Simulation summary

formula & symmetry & system & method & remark & result & observed \\
\hline
CoGa2 & P4/mmm & - & DFT-PBEsol & - & basal-plane resistivity due to electron-phonon scattering at 300 K 7.665 uOhm cm; c-axis electron-phonon resistivity at 300 K 17.15 uOhm cm; electron-phonon coupling strength λ 0.346; mean free path l$_{e}$ of conduction electrons at 300 K 11.78 nm & - \\
Cu$_{5}$Rh & No. 123 & constrained to the AuCu$_{5}$ lattice & DFT-PBEsol & - & basal-plane resistivity due to electron-phonon scattering at 300 K 8.585 uOhm cm; c-axis electron-phonon resistivity at 300 K 13.72 uOhm cm; electron-phonon coupling strength λ 0.255; mean free path l$_{e}$ of conduction electrons at 300 K 10.97 nm & - \\
LaPtP & P63/mmc & on the lattice of LaPtAs & DFT-PBEsol & doubtful & basal-plane resistivity due to electron-phonon scattering at 300 K 48.98 uOhm cm; c-axis electron-phonon resistivity at 300 K 179.6 uOhm cm; electron-phonon coupling strength λ 0.186; mean free path l$_{e}$ of conduction electrons at 300 K 9.113 nm & - \\
Ta3Nb5 & P4/mmm & - & DFT-r2SCAN & - & basal-plane resistivity due to electron-phonon scattering at 300 K 20.21 uOhm cm; c-axis electron-phonon resistivity at 300 K 22.14 uOhm cm; electron-phonon coupling strength λ 1.319; mean free path l$_{e}$ of conduction electrons at 300 K 2.390 nm & - \\
Ir$_{5}$Ni & No. 187 & constrained to the NiCu$_{5}$ lattice & DFT-PBEsol & - & basal-plane resistivity due to electron-phonon scattering at 300 K 5.023 uOhm cm; c-axis electron-phonon resistivity at 300 K 6.859 uOhm cm; electron-phonon coupling strength λ 0.335; mean free path l$_{e}$ of conduction electrons at 300 K 9.259 nm & - \\
N$_{4}$Nb$_{2}$TaTi & No. 156 & constrained to the TaNb$_{2}$VN$_{4}$ lattice & DFT-PBEsol & - & basal-plane resistivity due to electron-phonon scattering at 300 K 22.68 uOhm cm; c-axis electron-phonon resistivity at 300 K 113.1 uOhm cm; electron-phonon coupling strength λ 0.237; mean free path l$_{e}$ of conduction electrons at 300 K 8.997 nm & - \\
hexagonal magnesium diboride & - & - & DFT-PBEsol & doubtful: two programs disagree under PBEsol & basal-plane resistivity due to electron-phonon scattering at 300 K 5.902 uOhm cm; c-axis electron-phonon resistivity at 300 K 5.606 uOhm cm; electron-phonon coupling strength λ 0.592 & resistivity = 9.6 μΩ cm (polycrystal, 300 K), resistivity = 16 μΩ cm (single crystal, 270 K, approximate), electron–phonon coupling constant = 0.9 (by McMillan's formula, from measured Tc and average phonon energy, mu* = 0.1 assumed) \\
SrCu$_2$GeSi & I4mm & on the lattice of SrAg2GeSi & DFT-r2SCAN & - & basal-plane resistivity due to electron-phonon scattering at 300 K 25.91 uOhm cm; c-axis electron-phonon resistivity at 300 K 15.87 uOhm cm; electron-phonon coupling strength λ 0.517; mean free path l$_{e}$ of conduction electrons at 300 K 6.824 nm & - \\
Ga$_{3}$Sr & No. 166 & - & DFT-r2SCAN & - & basal-plane resistivity due to electron-phonon scattering at 300 K 28.90 uOhm cm; c-axis electron-phonon resistivity at 300 K 41.01 uOhm cm; electron-phonon coupling strength λ 0.672; mean free path l$_{e}$ of conduction electrons at 300 K 6.228 nm & - \\
Mo$_{4}$Ta$_{2}$W$_{3}$ & No. 164 & - & DFT-r2SCAN & - & basal-plane resistivity due to electron-phonon scattering at 300 K 6.272 uOhm cm; c-axis electron-phonon resistivity at 300 K 7.705 uOhm cm; electron-phonon coupling strength λ 0.225; mean free path l$_{e}$ of conduction electrons at 300 K 18.43 nm & - \\
C$_{3}$NbTa$_{4}$W & No. 156 & - & DFT-r2SCAN & - & basal-plane resistivity due to electron-phonon scattering at 300 K 18.92 uOhm cm; c-axis electron-phonon resistivity at 300 K 13.60 uOhm cm; electron-phonon coupling strength λ 0.239; mean free path l$_{e}$ of conduction electrons at 300 K 12.94 nm & - \\
CaPd$_{4}$YZn$_{2}$ & No. 187 & - & DFT-r2SCAN & - & basal-plane resistivity due to electron-phonon scattering at 300 K 10.02 uOhm cm; c-axis electron-phonon resistivity at 300 K 20.97 uOhm cm; electron-phonon coupling strength λ 0.242; mean free path l$_{e}$ of conduction electrons at 300 K 11.98 nm & - \\
AgAl$_{4}$Ni$_{2}$Rh & No. 123 & - & DFT-r2SCAN & - & basal-plane resistivity due to electron-phonon scattering at 300 K 12.03 uOhm cm; c-axis electron-phonon resistivity at 300 K 13.18 uOhm cm; electron-phonon coupling strength λ 0.491; mean free path l$_{e}$ of conduction electrons at 300 K 10.15 nm & - \\
Zr2Ni2GeSi & P4mm & on the lattice of Nb2Ni2GeSi & DFT-r2SCAN & - & basal-plane resistivity due to electron-phonon scattering at 300 K 26.89 uOhm cm; c-axis electron-phonon resistivity at 300 K 29.28 uOhm cm; electron-phonon coupling strength λ 0.214; mean free path l$_{e}$ of conduction electrons at 300 K 8.803 nm & - \\
BaAuInGe2 & I4mm & on the lattice of BaAuAlGe2 & DFT-PBEsol & - & basal-plane resistivity due to electron-phonon scattering at 300 K 11.87 uOhm cm; c-axis electron-phonon resistivity at 300 K 23.81 uOhm cm; electron-phonon coupling strength λ 0.373; mean free path l$_{e}$ of conduction electrons at 300 K 11.61 nm & - \\
CN$_{5}$Zr$_{6}$ & No. 164 & constrained to the Ti$_{6}$CN$_{5}$ lattice & DFT-PBEsol & - & basal-plane resistivity due to electron-phonon scattering at 300 K 6.112 uOhm cm; c-axis electron-phonon resistivity at 300 K 7.625 uOhm cm; electron-phonon coupling strength λ 0.454; mean free path l$_{e}$ of conduction electrons at 300 K 12.89 nm & - \\
Al$_{5}$Rh & No. 123 & - & DFT-r2SCAN & - & basal-plane resistivity due to electron-phonon scattering at 300 K 7.066 uOhm cm; c-axis electron-phonon resistivity at 300 K 10.23 uOhm cm; electron-phonon coupling strength λ 0.386; mean free path l$_{e}$ of conduction electrons at 300 K 13.58 nm & - \\
AlCZr$_{2}$ & No. 194 & constrained to the Ta$_{2}$AlC lattice & DFT-r2SCAN & - & basal-plane resistivity due to electron-phonon scattering at 300 K 23.85 uOhm cm; c-axis electron-phonon resistivity at 300 K 51.45 uOhm cm; electron-phonon coupling strength λ 0.422; mean free path l$_{e}$ of conduction electrons at 300 K 5.458 nm & - \\
IrO$_{2}$Pd & No. 166 & - & DFT-r2SCAN & - & basal-plane resistivity due to electron-phonon scattering at 300 K 15.39 uOhm cm; c-axis electron-phonon resistivity at 300 K 633.6 uOhm cm; electron-phonon coupling strength λ 0.167; mean free path l$_{e}$ of conduction electrons at 300 K 12.16 nm & - \\
C$_{2}$N$_{3}$Zr$_{5}$ & No. 187 & constrained to the Nb$_{5}$C$_{2}$N$_{3}$ lattice & DFT-r2SCAN & - & basal-plane resistivity due to electron-phonon scattering at 300 K 52.34 uOhm cm; c-axis electron-phonon resistivity at 300 K 24.39 uOhm cm; electron-phonon coupling strength λ 0.620; mean free path l$_{e}$ of conduction electrons at 300 K 4.055 nm & - \\
La2CdAl7 & P4mm & - & DFT-r2SCAN & - & basal-plane resistivity due to electron-phonon scattering at 300 K 33.79 uOhm cm; c-axis electron-phonon resistivity at 300 K 42.61 uOhm cm; electron-phonon coupling strength λ 0.472; mean free path l$_{e}$ of conduction electrons at 300 K 5.290 nm & - \\
NiP$_{2}$Ta & No. 194 & - & DFT-r2SCAN & - & basal-plane resistivity due to electron-phonon scattering at 300 K 23.89 uOhm cm; c-axis electron-phonon resistivity at 300 K 9.570 uOhm cm; electron-phonon coupling strength λ 0.328; mean free path l$_{e}$ of conduction electrons at 300 K 9.234 nm & - \\
Mo$_{3}$Nb$_{2}$Ta & No. 123 & constrained to the TaW$_{2}$Mo$_{3}$ lattice & DFT-r2SCAN & - & basal-plane resistivity due to electron-phonon scattering at 300 K 4.075 uOhm cm; c-axis electron-phonon resistivity at 300 K 5.000 uOhm cm; electron-phonon coupling strength λ 0.274; mean free path l$_{e}$ of conduction electrons at 300 K 16.20 nm & - \\
AlBaCuSi$_{2}$ & No. 119 & - & DFT-r2SCAN & - & basal-plane resistivity due to electron-phonon scattering at 300 K 40.33 uOhm cm; c-axis electron-phonon resistivity at 300 K 64.59 uOhm cm; electron-phonon coupling strength λ 0.406; mean free path l$_{e}$ of conduction electrons at 300 K 7.274 nm & - \\